Simulation summary

Within GFN1-xTB (tight binding), rock-salt titanium nitride (Fm3̄m, cubic) (at a pressure of 3 GPa) is found to have a V/N of 9.0 A^3/atom. When TiN (Fm-3m) at ambient pressure is measured, the volume is 9.49 Å³/atom (diffraction).
cubic perovskite potassium tantalate (+2.4% biaxial strain in (001), no Poisson relaxation) was studied in GW (G0W0 from PBE), where its calculated electronic band gap equals 3.16 eV. Experiment gives unstrained KTaO3 (Pm-3m) a band gap of 3.5 eV (powder, diffuse reflectance).